## InGa2As3 (No. 44), under biaxial strain of -0.5% in the (010) plane
DFT (PBEsol) results
lattice constant a: 4.077 Å
unit-cell edge length b: 12.33 Å
c: 5.777 Å
density: 5.477 g/cm^3
average distance from each atom to its closest neighbor: 2.473 Å
minimum first-shell coordination distance d_min of As: 2.447 Å

## Cd4SeTe3 (No. 160), under biaxial strain of +1% in the (10-10) plane
DFT (PBEsol) results
strain energy per atom: 1.095 meV atom⁻¹
average in-plane stress (tensile positive): 0.629 GPa

## InAl5N6 (No. 8)
PET-OMAD-S (machine-learned potential) results
average volume per atom: 11.2 Å³ per atom

## MgCd2Co3O6 (No. 156)
MACE-MPA-0 (machine-learned potential) results
elastic modulus C44: 16.94 GPa
Hill-averaged Poisson ratio: 0.400
longitudinal wave velocity of the polycrystalline aggregate: 5.368 km s⁻¹
shear sound speed (polycrystalline): 2.192 km s⁻¹
Debye temperature derived from elastic moduli: 309.0 K

## Ag3Hg3Sn2 (No. 25)
PET-OMAD-S (machine-learned potential) results
average volume per atom: 20.8 Å³ per atom

## Ga5AlP5As (No. 8)
GFN1-xTB (tight binding) results
remark: without LO-TO splitting
ω_max(Γ): 387 1/cm

## Sn2Ge2Se3Te (No. 6)
GLLB-SC results
hole effective mass mh* harmonically averaged over directions: 0.278 m₀

## LiYCu4 (No. 216)
DFT (r2SCAN) results
mean density of states in a window of roughly ±0.2 eV centred on EF: 0.595 states/eV per atom

## ZrSiC2 (No. 186)
PBE0@PBE results
computed lowest direct bandgap: 1.934 eV

## Sr2ZrHfO6 (No. 123), in the Sr2ZrTiO6 lattice
hybrid DFT (HSE06) results
computed lowest direct bandgap: 5.372 eV

## Ga2AlP2N (No. 156), under biaxial strain of -1% in the (11-20) plane
MACE-MPA-0+D3(BJ) (machine-learned potential) results
average volume per atom: 16.8 Å³ per atom

## SnGeTe4 (No. 164)
r²SCAN+rVV10 results
remark: doubtful
mean density of states in a window of roughly ±0.2 eV centred on EF: 0.671 states/eV per atom

## In2PSb (No. 160), external pressure of 1 GPa
DFT (PBEsol) results
remark: doubtful
mean density of states in a window of roughly ±0.2 eV centred on EF: 0.042 states/eV per atom

## Pb2SeTe (No. 166), under biaxial strain of +1% in the (0001) plane
GW (G₀W₀@PBE) results
computed energy band gap: 0.85 eV
lab value: unstrained PbSe0.5Te0.5 (alloy, Fm-3m): band gap 0.3 eV (300 K, optical gap)

## AlN (Fm-3m), -2% biaxial strain in the (111) plane
DFT (PBE) results
strain energy per atom: 15.38 meV atom⁻¹
average in-plane stress (tensile positive): -15.25 GPa

## SnSi2Ge3 (No. 9)
GFN1-xTB (tight binding) results
isotropic shear modulus μ (Hill approximation): 34.01 GPa
Young's modulus E in the Hill approximation: 88.65 GPa
max. Γ phonon freq. (computed cell): 349.7 1/cm
energy relative to the ordered Imm2 structure: -2.742 meV atom⁻¹

## Pb2HfSnO6 (No. 225), external pressure of 4.5 GPa
GLLB-SC results
computed energy band gap: 4.80 eV

## CuScO2 (No. 160)
DFT (r2SCAN) results
remark: doubtful: so small a gap may close between the k-points
computed energy band gap: 0.03 eV
lab value: CuScO2 (phase not stated): optical gap 3.3 eV

## AlBNP (Pmm2)
DFT (r2SCAN) results
remark: doubtful: it includes the strain energy of another functional's geometry
formation energy per atom: -0.43 eV atom⁻¹

## NaLiY2Te4 (No. 8)
DFT (r2SCAN) results
CBM effective mass: 0.43 m₀

## Zn2SSe (No. 156)
DFT (PBEsol) results
formation energy per atom: -0.73 eV atom⁻¹

## TaNbS4 (No. 187)
SevenNet-0 (machine-learned potential) results
remark: doubtful: it includes the strain energy of another functional's geometry
formation energy per atom: -1.02 eV atom⁻¹

## NbWS3Se (No. 156)
PBE+D3(BJ) results
lattice constant a: 3.250 Å
c: 12.19 Å
density: 6.729 g/cm^3
average distance from each atom to its closest neighbor: 2.456 Å
minimum first-shell coordination distance d_min of S: 2.428 Å
distance from S to its farthest first-shell neighbor: 2.438 Å

## Hg2ZnS2Se (P3m1), -3% uniaxial strain along [1-100], other dimensions held
PET-OMat-S (machine-learned potential) results
lowest optical-branch frequency at the BZ center (negative for an imaginary mode): 22.43 1/cm